First-principles data

crystal; space group; system; theory; remark; result; observed
Pb2HfTiO6; P4/mmm; on the lattice of Pb2HfZrO6; LDA; doubtful; mean electron mass 0.76 electron masses; -
ScGaN2; P4/mmm; +1% biaxial strain in the (100) plane; PBEsol; -; "energy relative to the unstrained cell 2.732 meV/atom; mean in-plane stress, positive in tension 4.531 GPa"; -
PtCu5Al2; R-3m; -; EAM (force field); -; volume 12.9 Å³ per atom; -
sellaite (magnesium fluoride); -; -; LDA+U; -; volume 10.6 Å³ per atom; volume 10.87 Å³/atom (diffraction)
Ag3ClBr2; P-3m1; -; r2SCAN; -; "elastic constant C33 55.04 GPa; elastic constant C44 12.36 GPa"; -
CoNiSi4; R-3m; +0.5% uniaxial strain along [1-100]; PBEsol; -; "density of states within about 0.4 eV of the Fermi level 0.203 states/eV per atom; energy relative to the unstrained cell 0.198 meV/atom; uniaxial stress, positive in tension 1.085 GPa"; -
8H-silicon carbide; -; -1.5% biaxial strain in the (0001) plane; PBE; -; "hole mass (harmonic mean over directions) 0.724 m_e; energy relative to the unstrained cell 9.626 meV/atom; mean in-plane stress, positive in tension -9.232 GPa"; unstrained SiC (α, hexagonal, P63mc): hole mass 1 m_e
Mo3Al8; C2/m; -3% uniaxial strain along [010]; PBEsol; -; volume 14.7 Å³ per atom; -
boron suboxide (B6O); R-3m; -1.6% uniaxial strain along [1-100]; PBEsol; -; mean transverse strain 0.257 %; -
orthorhombic barium titanate; -; -1.6% biaxial strain in the (001) plane; rigid-ion Morse (force field); doubtful; "energy relative to the unstrained cell 7.381 meV/atom; mean in-plane stress, positive in tension -5.904 GPa"; -
PdSiAs; F-43m; -; WC; -; "density of states within about 0.2 eV of the Fermi level 0.532 states/eV per atom; mean Fermi velocity 6.856 10⁵ m/s"; -
titanium(III) oxychloride (TiOCl); -; 2D sheet; AM05; -; density of states within about 0.2 eV of the Fermi level 0.497 states/eV per atom; -
HfNb3O8; Pmmm; -0.8% biaxial strain in the (001) plane; PBEsol; -; volume 11.7 Å³ per atom; -
marcasite-type osmium diantimonide; -; +2% uniaxial strain along [100]; PBEsol; -; lowest optical phonon at the zone centre (negative if imaginary) 91.11 cm⁻¹; -
gallium(II) sulfide (GaS); -; 2D sheet, on the lattice of GaSe; PBE+D3; -; ionization potential 6.07 eV; -
BaZnCO3F2; P63/m; -1.5% biaxial strain in the (10-10) plane; PET-OMat-S (machine-learned potential); -; volume 13.0 Å³ per atom; unstrained BaZnCO3F2 (P63/m): volume 12.56 Å³/atom (diffraction)